Calculated properties

At the r²SCAN shifted to the HSE06 gap level, In$_2$AgSbO$_6$ (R3) shows a refractive index in the long-wavelength limit of 2.04, a clamped-ion dielectric permittivity ε(∞) of 4.15, an index of refraction at 589 nm of 2.10, a birefringence Δn at long wavelengths of 0.035, a birefringence at 589 nm of 0.005 and a direct absorption onset at α = 1 μm⁻¹ of 1.71 eV.
At the r2SCAN meta-GGA level, In$_3$AgPd$_4$Ba$_2$ (P-4m2) shows a width of the hyperbolic frequency range of 0.00 eV and a mean ε2 over 800–2500 nm (interband only, no Drude term) of 34.
At the r2SCAN meta-GGA level, rock-salt CsF (Fm-3m) shows a theoretical a$_V$ (lowest direct gap) of 1.18 eV and a bulk modulus (K) of 25.9 GPa. In the lab, CsF (Fm-3m) shows a bulk modulus of 25 GPa (295 K, average of room-temperature measurements in Landolt-Börnstein).
At the r2SCAN meta-GGA level, AgPdV$_3$ (I4mm) shows a shear modulus G of 48.2 GPa, a Young's modulus of 129 GPa, a ν of 0.34, a density of 8.32 g/cm³, a bulk modulus (K) of 138 GPa and an A$_U$ of 1.3.
At the r2SCAN meta-GGA level, AcNpO$_6$H$_2$ (P-1) shows a hole mass m$_h$ at 10 degrees from [11−1] of 1.9 mₑ, a hole mass m$_h$ at 15 degrees from [1−10] of 3.6 mₑ and a hole mass m$_h$ at 2 degrees from [101] of 10 mₑ.
At the r2SCAN meta-GGA level, ZnAuPd$_6$ (P4/mmm) shows a CIE 1976 lightness of 83, a color coordinate a* of 1, a yellowness (b*) of 2 and a C* (CIELAB color) of 3.
According to r2SCAN meta-GGA, NiLaSi (I4$_1$md) has an average Bader charge of La of 1.50 e, an average Bader charge of Ni of -0.72 e and an average Bader charge of Si of -0.77 e.
At the r2SCAN meta-GGA level, Na2PdCl4 (P4/ncc) shows a mean atoms-in-molecules (AIM) basin volume for Na of 9.5 Å^3, a mean atoms-in-molecules (AIM) basin volume for Pd of 19.6 Å^3 and a mean atoms-in-molecules (AIM) basin volume for Cl of 31.5 Å^3.
At the HSE06 hybrid DFT level, C10H5FO3 (P-1) shows a theoretical VBM–CBM gap of 2.86 eV.
At the r²SCAN+U+rVV10 level, Fe$_2$BiI$_8$ (Cm) shows a Fe–I nearest-neighbor distance of 2.51 Å and a Bi–I nearest-neighbor distance of 3.00 Å.
At the r2SCAN meta-GGA level, Pd$_{21}$Ce$_2$Si$_6$ (Fm-3m) shows a number of electrons in occupied 3p states per Si atom of 2.8 and a silicon 3p band centre (filled states only, Fermi level at zero) of -4.39 eV.
At the r²SCAN + spin-orbit coupling level, GaAcLa$_2$N$_4$ (Cmcm) shows a spin-splitting energy ΔE (VB) of 0.00 meV, a linear-in-k valence-band spin-splitting parameter of 0.00 eV Å, a conduction-band spin splitting of 0.00 meV and a CB spin-splitting coefficient α of 0.00 eV Å.
According to r²SCAN+rVV10, 121Sb Mössbauer spectroscopy of Au$_5$Ba$_2$Sb$_3$ (Ibam) has an average isomer shift relative to InSb of -0.06 mm/s.
At the r²SCAN+rVV10 level, YbSrCs$_2$Sb$_2$ (P-4m2) shows an electron effective mass for density of states calculations of 0.35 mₑ, an effective density of states in the conduction band at 300 K of 5.1e+18 cm^-3, a CB1–CB2 separation of 0.27 eV and an E(VB) − E(VB−1) of 0.00 eV.
At the r²SCAN+rVV10 level, CdMg$_2$Se$_3$ (Cc) shows an incompressibility of 52 GPa.
At the HSE06 hybrid DFT level, VMgLa$_2$O$_6$ (R-3) shows a theoretical smallest direct gap of 2.90 eV.
According to HSE06 hybrid DFT, GaBa$_6$Br$_5$ (C2/m) has a theoretical VBM–CBM gap of 0.00 eV.
According to r2SCAN meta-GGA, KIrAsO6 (P312) has an electron effective mass in the ab plane of 1.2 mₑ and an electron effective mass along [001] of 13 mₑ.
According to r2SCAN meta-GGA, Zn$_2$Mg$_{10}$La (Fmmm) has a Zn NQCC (absolute value) of 5.07 MHz and a highest zero-field quadrupole resonance frequency of the Zn nuclei of 1.52 MHz.
At the r²SCAN+rVV10 level, Ni$_5$SiS$_2$ (I4/mmm) shows a width of the hyperbolic frequency range of 0.00 eV and a mean ε2 over 800–2500 nm (interband only, no Drude term) of 31.
According to r2SCAN meta-GGA, SnInTi$_4$N$_2$ (P-6m2) has a reflectance at 450 nm of 49 %, a reflectance at 550 nm of 54 %, a reflectance at 633 nm of 55 % and a reflectance at 650 nm of 55 %.
According to r²SCAN+rVV10, La$_4$SrTe$_5$ (C2/m) has a bare intraband plasma frequency ħω_p of 3.25 eV, a lowest of the three principal unscreened plasma energies of 2.46 eV, a position of the lowest plasmon resonance of 10.27 eV, a fraction of incident sunlight absorbed by an opaque specimen of 58 %, a luminous transmittance of a 10 nm thick film of 75 % and a width of the hyperbolic frequency range of 0.00 eV.
According to r2SCAN meta-GGA, SnMg$_5$La$_6$ (Cmmm) has a formation energy of -0.26 eV atom⁻¹.
According to r2SCAN meta-GGA, Sn$_4$Cu$_2$Ca$_3$ (C2/m) has a formation energy of -0.51 eV atom⁻¹.